Simulation summary

GGA-PBEsol gives InPS4 (I-4) a calculated E_gap of 2.1 eV. Experimentally, it has a band gap of 3.44 eV.